Al$_{2}$As$_{2}$InN (Imm2, #44) ((100) in-plane biaxial strain of -2.25%) was studied in r2SCAN+SOC, where its energy relative to the unstrained cell equals 12.05 meV/atom and its mean in-plane stress, positive in tension equals -4.404 GPa.
Within r2SCAN meta-GGA, Ca3BeN2O (P4/mmm) is found to have a volume of 14.3 Å³/atom.
Within DFT (PBEsol), AlBP$_{2}$ (R3m, #160) (pressure: 2 GPa) is found to have a calculated band gap of 0.26 eV.
Ga2Al2PAs3 (Fmm2) (+1.5% biaxial strain in the (001) plane) was studied in r2SCAN meta-GGA, where its volume equals 22.5 Å³/atom.
Cl$_{6}$HgSn (R$\bar{3}$, #148) was studied in r2SCAN meta-GGA, where its volume equals 25.6 Å³/atom.
Within r2SCAN meta-GGA, AlAsGaSb (Pmc2$_{1}$, #26) ((100) in-plane biaxial strain of +0.5%) is found to have a calculated smallest direct gap of 0.517 eV.
CaGaRh$_{2}$Si (I4mm, #107) (pressure: 5 GPa) was studied in DFT (PBEsol) (remark: without LO-TO splitting), where its highest zone-center phonon equals 395 cm-1.
Within r2SCAN meta-GGA, AgCl$_{6}$NaSr$_{2}$ (R3, #146) (remark: doubtful) is found to have a hole mass (harmonic mean over directions) of 5.489 m_e.
HfPdGa2 (P4/mmm) was studied in N12 (remark: without LO-TO splitting), where its highest zone-center phonon equals 211 cm-1.
AgAlF$_{6}$In$_{2}$ (Fm$\bar{3}$m, #225) was studied in DFT (PBEsol) (remark: doubtful), where its hole mass (harmonic mean over directions) equals 5.764 m_e.
hexagonal perovskite Ba$_{5}$O$_{15}$Ta$_{4}$ was studied in HSE06 hybrid DFT, where its volume equals 14.3 Å³/atom. Experimentally, it has a volume of 14.29 Å³/atom (298 K, diffraction).
Within r2SCAN meta-GGA, AgAlNiZr (P$\bar{6}$m2, #187) is found to have a density of states within about 0.2 eV of the Fermi level of 0.518 states/eV per atom.
Within MGGAC, BeCd$_{2}$Se$_{3}$ (P3m1, #156) is found to have an electron effective mass of 0.21 m_e.
C$_{2}$SiTi$_{2}$W (P3m1, #156) was studied in HSE03, where its calculated band gap equals 0.00 eV.
Within TPSSh, AlBGa$_{2}$P$_{4}$ (P3m1, #156) is found to have a calculated band gap of 1.36 eV.
Ru$_{5}$Si$_{4}$Ta (P4/mmm, #123) ((110) in-plane biaxial strain of +1.5%) was studied in DFT (PBEsol), where its volume equals 13.1 Å³/atom.